Computed values

Calculations on rhombohedral Hf2Te3 (R-3) with PET-OMAD-S (machine-learned potential) yield a cell volume per atom of 27 Å3/atom.
Calculations on cubic Ru4Pd4Sb3As (P-43m) with r2SCAN+SOC yield a cell volume per atom of 18 Å3/atom.
With rev-vdW-DF2, we obtain for monoclinic Ca2SOCl2 (C2) a cell volume per atom of 22 Å3/atom.
Calculations on monoclinic GeAs5 (C2/m) with DFT-PBEsol yield a cell volume per atom of 19 Å3/atom.
Calculations on monoclinic Zr2VCo2Cu (C2/m) with AM05 yield a cell volume per atom of 14 Å3/atom.
Calculations on cubic Ni4SnGeS8 (F-43m) with r2SCAN+rVV10 yield a cell volume per atom of 17 Å3/atom.
Calculations on Ru2CuAl6 (C2/m) with MACE-MPA-0 (machine-learned potential) yield a cell volume per atom of 14 Å3/atom.
With DFT-r2SCAN, we obtain for orthorhombic PdPt3Ge2 (Pmc21) a cell volume per atom of 16 Å3/atom.
Calculations on TaTiCo4Al10 (C2/m) with DFT-r2SCAN yield a cell volume per atom of 14 Å3/atom.
With PET-MAD-S 1.6 (machine-learned potential), we obtain for hexagonal PdAg3 (P63/mmc) a cell volume per atom of 17 Å3/atom.
With DFT-r2SCAN, we obtain for orthorhombic Pt5In (Cmmm) a cell volume per atom of 16 Å3/atom.
Calculations on Ga-III (I4/mmm) with DFT-PBEsol yield a cell volume per atom of 18 Å3/atom. As measured, Ga (Cmcm) has a volume of 18.63 Å³/atom (220 K, diffraction).
Calculations on monoclinic Hf3TiV2Ta4C10 (Pm) with MACE-MPA-0 (machine-learned potential) yield a cell volume per atom of 11 Å3/atom.
With r2SCAN+D3(BJ), we obtain for rhombohedral Sn2BiSbSe6 (R3) a cell volume per atom of 29 Å3/atom.
With DFT-r2SCAN, we obtain for tetragonal CeCoSb2 (P4/nmm) (remark: doubtful) a cell volume per atom of 23 Å3/atom.
Calculations on rhombohedral Sc4Rh2Ga (R-3m) with PET-MAD-S 1.6 (machine-learned potential) yield a cell volume per atom of 19 Å3/atom.
With HSEsol, we obtain for Y3CuZn2 (P4/mmm) a cell volume per atom of 22 Å3/atom.
With DFT-PBEsol, we obtain for Ca2Pd (P-62m) a cell volume per atom of 26 Å3/atom.
With DFT (LDA), we obtain for ScVO4 (Cmcm) a cell volume per atom of 12 Å3/atom. Experiment gives ScVO4 (I41/amd) a volume of 11.72 Å³/atom (diffraction).
With DFT-r2SCAN, we obtain for hexagonal Zr6RuTe2 (P-62m) a cell volume per atom of 22 Å3/atom.
With SevenNet-0 (machine-learned potential), we obtain for orthorhombic K2BC3N3 (Fdd2) a cell volume per atom of 19 Å3/atom.
With DFT-r2SCAN, we obtain for orthorhombic MgZnTe2 (Pnma) a cell volume per atom of 36 Å3/atom.
Calculations on orthorhombic HfZrCuSi4 (Cmcm) with DFT-PBEsol yield a cell volume per atom of 15 Å3/atom.
With r2SCAN+rVV10, we obtain for hexagonal Ag12AlGa5 (P-62m) a cell volume per atom of 16 Å3/atom.